Computed values

DFT-r2SCAN predicts that Mg3InTe4 in R-3m has a V/N of 27.4 Å³ per atom.
DFT-r2SCAN gives Mo6HTe8 in No. 148 a V/N of 24.6 Å³ per atom.
r²SCAN+U+rVV10 gives Cu5O4Cl in No. 11 a V/N of 12.6 Å³ per atom.
r²SCAN+rVV10 gives Na4CuAgAs2 in No. 12 a V/N of 21.2 Å³ per atom.
DFT-r2SCAN predicts that ReRuAlSi2 in No. 107 has a V/N of 13.1 Å³ per atom.
DFT-r2SCAN predicts that GdNi4Al in No. 65 has a V/N of 13.9 Å³ per atom.
DFT-r2SCAN gives Li4CaMo3O12 in No. 122 a V/N of 11.8 Å³ per atom.
r²SCAN+rVV10 gives Ca4Mg5Rh2O4 in No. 139 a V/N of 15.6 Å³ per atom.
DFT-r2SCAN gives Ac4Be3O9 in No. 199 a V/N of 14.3 Å³ per atom.
r²SCAN+rVV10 predicts that CaDy2O4 in No. 227 has a V/N of 15.7 Å³ per atom.
DFT-r2SCAN predicts that Cd2TiO4 in No. 62 has a V/N of 14.1 Å³ per atom.
DFT-r2SCAN gives LaCu3Al2Ta2O12 in Pn-3 a V/N of 10.3 Å³ per atom.
r²SCAN+rVV10 predicts that TlSbO2 in No. 9 has a V/N of 19.9 Å³ per atom.
DFT-PBEsol predicts that KZr2TaON3 in R3m has a V/N of 12.6 Å³ per atom.
HSE06+D3 predicts that Cs2Pt in No. 194 has a V/N of 41.5 Å³ per atom.
DFT-r2SCAN predicts that Ge3Nb3O14 in No. 2 has a V/N of 11.1 Å³ per atom.
r²SCAN+rVV10 gives Ca3MgSnTe5 in No. 156 a V/N of 30.9 Å³ per atom.
DFT-r2SCAN gives NaScPd6 in No. 123 a V/N of 15.8 Å³ per atom.
r²SCAN+rVV10 gives alpha-TeO2 a V/N of 14.6 Å³ per atom. In the lab, it shows a volume of 14.70 Å³/atom (diffraction).
DFT-r2SCAN gives RbHf6N7 in No. 160 a V/N of 12.8 Å³ per atom.
B3LYP predicts that Sr15CaCu32O32 in No. 5 has a V/N of 15.4 Å³ per atom.
DFT-HSE06 predicts that (NH4)6Rb3TlMg9RuF30 in No. 1 has a V/N of 9.2 Å³ per atom.
DFT-PBEsol predicts that BaSr2La3Te6 in No. 115 has a V/N of 34.8 Å³ per atom.
r²SCAN+rVV10 predicts that InGaSe2 in No. 186 has a V/N of 27.0 Å³ per atom.
DFT-r2SCAN predicts that BaSr4Si2Se4 in P21/m has a V/N of 31.1 Å³ per atom.
DFT-r2SCAN predicts that SrGeN2 in No. 122 has a V/N of 14.3 Å³ per atom.
DFT-r2SCAN gives AgAl4 in No. 166 a V/N of 16.2 Å³ per atom.
r²SCANh gives Y11Ga20SbO48 in No. 22 a V/N of 11.5 Å³ per atom.
r²SCAN+rVV10 predicts that PbSnTa2S4 in No. 8 (spin-paired calculation) has a V/N of 21.4 Å³ per atom.
DFT-r2SCAN gives ScHfSb in No. 129 a V/N of 22.8 Å³ per atom.
HSE06+D3 gives Ga2SeS in No. 186 a V/N of 22.3 Å³ per atom.
DFT-r2SCAN predicts that Zr2N2Te in C2/c has a V/N of 19.1 Å³ per atom.